4H-germanium by r2SCAN+rVV10 → volume 22.6 Å³/atom; vs expt.: Ge (Fd-3m): volume 22.63 Å³/atom (diffraction)
layer of AlP on +1%-strained Si₃Ge, starting with the cation plane by LDA (remark: positive if it keeps its carrier in the second material) → valence band offset 1.20 eV, conduction band offset -0.159 eV
BaSiAs2 [C2/c] by DFT-r2SCAN → density 4.81 g/cm³, cohesive energy 3.87 eV/atom
Tl₂Cu₂GeS₄ [Ccce] by HSE06+D3 → volume 20.8 Å³/atom
SrCaHg2O4 [R-3m] by DFT (LDA) → energy of formation -1.97 eV/atom
Cd4Al6O12S [I-43m] by DFT-r2SCAN → density 4.01 g/cm³, energy above competing phases -7 meV/atom, cohesive energy 5.30 eV/atom
Ca₅Pd₂Pb [I4/mcm] by DFT-r2SCAN → energy of formation -0.66 eV/atom
TaS₂I₂ [P1̄] by HSE06+D3 → calculated band gap 2.13 eV